{"compound": "rock-salt calcium telluride", "method": "r2SCANh", "calculated energy band gap [eV]": 2.48, "experimental value": "optical gap = 4.1 eV"}